{"compound": "Zr2Ag(001) surface", "space_group": "No. 139", "system": "film thickness 6.0 Å", "method": "GGA-PBEsol", "mean distance to the nearest neighbour [Å]": 2.937, "distance between the film's outermost nuclei [Å]": 3.715, "shortest distance between two atoms [Å]": 2.937}
{"compound": "InAl4P3As2", "space_group": "Cm", "system": "(010) surface, 8.0 Å film", "method": "HSE06 hybrid DFT", "electron affinity [eV]": 3.91}
{"compound": "Al2Si2O7(001) surface", "space_group": "No. 15", "system": "film thickness 4.4 Å", "method": "optB88-vdW", "electron affinity [eV]": 2.69}
{"compound": "Ga4Lu3InO12", "space_group": "R3", "method": "GGA-PBEsol", "remark": "doubtful: the cell and its end members may not have kept one structure", "energy of mixing from GaLuO3 and GaInO3 in the R3 structure [meV/atom]": 3.375}
{"compound": "aluminium (Al)", "system": "(0001) slab, t ≈ 12 Å, outermost Al atoms replaced with In", "method": "GGA-PBE", "mean distance to the nearest neighbour [Å]": 2.840, "height between the outermost atoms [Å]": 10.52, "distance from a replaced site to the nearest atom of the rest of the film [Å]": 3.293}
{"compound": "TiRuNiAl(110) surface", "space_group": "No. 99", "system": "film thickness 4.3 Å", "method": "GGA-PBEsol", "mean distance to the nearest neighbour [Å]": 2.441, "distance between the film's outermost nuclei [Å]": 2.393, "shortest distance between two atoms [Å]": 2.439}
{"compound": "hafnium(IV) telluride (HfTe2)", "space_group": "No. 164", "method": "r2SCAN meta-GGA", "density of states within about 0.4 eV of the Fermi level [states/eV per atom]": 0.215}
{"compound": "TiHfCN", "space_group": "R3m", "system": "(11-20) surface, 7.9 Å film", "method": "GGA-PBE", "surface energy [J/m²]": 3.02}
{"compound": "Pt2GeSi", "space_group": "No. 26", "method": "GGA-PBEsol", "volume [Å³ per atom]": 15.6}
{"compound": "Cd4STeSe2", "space_group": "No. 6", "method": "PET-OMat-S+D3(BJ) (machine-learned potential)", "transverse speed of sound in a polycrystal [km/s]": 1.601, "elastic Debye temperature [K]": 174.5}
{"compound": "Ge2SeTe", "space_group": "No. 8", "experimental value": "Ge2SeTe (alloy, R3m): bulk modulus = 43 GPa (synchrotron powder XRD in a diamond anvil cell)", "method": "SevenNet-l3i5 (machine-learned potential)", "bulk modulus [GPa]": 30}
{"compound": "Pt3NiSi4(010) surface", "space_group": "No. 11", "system": "film thickness 5.3 Å", "method": "GGA-PBEsol", "work function [eV]": 4.77}
{"compound": "CsRb(100) surface", "space_group": "No. 123", "system": "film thickness 7.0 Å", "method": "GGA-PBE", "density of states within about 0.2 eV of the Fermi level [states/eV per atom]": 1.135}
{"compound": "HfTiSi2(010) surface", "space_group": "No. 11", "system": "film thickness 5.5 Å", "method": "GGA-PBEsol", "mean distance to the nearest neighbour [Å]": 2.478, "distance between the film's outermost nuclei [Å]": 3.924, "shortest distance between two atoms [Å]": 2.376}
{"compound": "Zr2Pt3S3Se7", "space_group": "No. 156", "method": "DFT-LDA", "density of states within about 0.4 eV of the Fermi level [states/eV per atom]": 0.162}
{"compound": "cubic perovskite barium metatitanate", "experimental value": "volume = 12.86 Å³/atom (diffraction)", "method": "PBE+U", "volume [Å³ per atom]": 13.2}